Calculated properties

compound	space group	case	expt.	functional	remark	result
CaZnAsH	R-3m	-	-	PBEsol	-	density 4.354 g/cm³; mean NN distance 2.147 Å; a-axis length 4.090 Å; length of lattice vector c 28.65 Å; mean As-site bond distance (CN = 3) 2.471 Å
Ti₂SnC (titanium tin carbide)	R3m	keeping the Ti₂GaC lattice	-	HSE12s	-	DOS within ~0.2 eV of EF 0.298 states/eV per atom; ⟨vF⟩ 6.538 10⁵ m/s
Sc3PtZn3Si2	P-62m	-	-	LDA	-	formation energy -0.81 eV per atom
Sr₂Ni₂Si₅Ge	Amm2	at p = 2 GPa	-	r²SCAN+rVV10	-	V/N 16.8 Å³/atom
MgAl2HfN4	P2/m	-	-	r2SCAN	-	formation energy -1.47 eV per atom
Al3InS6	Cm	+2% biaxial strain in the (001) plane	-	PBEsol	-	lowest zone-center optical phonon frequency (negative if imaginary) 60.44 cm-1; ⟨ε∞⟩ 4.486; long-wavelength refractive index n∞ averaged over polarisation directions 2.118
MgCdCa₂O₄	R3m	-	-	SevenNet-l3i5 (machine-learned potential)	-	elastic modulus C44 17.21 GPa; Poisson's ratio (Hill) 0.376; longitudinal acoustic velocity (polycrystalline average) 5.603 km/s; vt (polycrystal) 2.500 km/s; θD from the mean sound velocity 330.2 K
BeGeN2	I-42d	+2.4% biaxial strain in the (001) plane	unstrained BeGeN2 (Pmc21): band gap = 4.9 eV (powder, diffuse reflectance)	HSE06	-	calculated VBM–CBM gap 4.23 eV
Ca₂CdSeO₆	R3	keeping the Ca₂CdTeO₆ lattice	-	r2SCAN	-	calculated lowest direct band-gap energy E_dir 1.790 eV
PdInNiSn₂	P3m1	-	-	HSE06	-	B0 96 GPa
Cd₂Zn₃S₂Se₃	R3m	(11-20) plane strained biaxially by +2%, remaining dimensions unchanged	-	PET-OMAD-S (machine-learned potential)	-	E(ε) − E(0) 7.969 meV per atom; half-trace of the in-plane stress tensor (compression negative) 2.622 GPa
ScAuO₂	R-3m	-	-	HSE06	-	V/N 13.9 Å³/atom
Cd₂HgZnSe₃S	Pmm2	(001) plane strained biaxially by +2.4%, remaining dimensions unchanged	-	r2SCAN	-	calculated VBM–CBM gap 0.58 eV
Ir₃Ru	Pm-3m	-	-	rSCAN	-	V/N 14.0 Å³/atom
Mn₂Cd₂SSe₃	R3m	-	-	r2SCAN	not the ground state	density 5.980 g/cm³; mean NN distance 2.733 Å; a-axis length 3.896 Å; length of lattice vector c 38.26 Å; mean Mn-site bond distance (CN = 6) 2.716 Å
W₂MoB₂	P4/mbm	-	-	r2SCAN	-	ρab (phonon-limited, 300 K) 17.93 uOhm cm; e-ph resistivity at 300 K (I ∥ c) 26.46 uOhm cm; dimensionless electron–phonon coupling λel-ph 0.639; electron mean free path at 300 K 5.256 nm
chalcopyrite AgGaSe2	I-42d	-	volume = 24.26 Å³/atom (diffraction)	SOGGA	-	V/N 24.0 Å³/atom
SnSi3	P-6m2	-0.5% uniaxial strain along [0001]	-	GFN1-xTB (tight binding)	-	V/N 24.2 Å³/atom
Sc₂RuFe	P4/mmm	-	-	HSE06	-	net magnetization 0.55 μ_B/atom
Ca2Ni4B4ON	Cmmm	-	-	PET-OMat-S (machine-learned potential)	-	B0 160 GPa
CaAg₄P₂	Cmmm	(001)-plane biaxial strain: +0.8%	-	r²SCAN+D3(BJ)-ATM	-	V/N 18.2 Å³/atom
ZrTi₂CuN	P4/mmm	-	-	HSE06	-	lowest zone-center optical phonon frequency (negative if imaginary) 103.8 cm-1
Sn₂C₃Si₃	Cmm2	-	-	LDA	without LO-TO splitting	ω_max(Γ) 1238 cm-1
Na₂Zn₂GeSn	P-6m2	-	-	HSE06	-	formation energy -0.06 eV per atom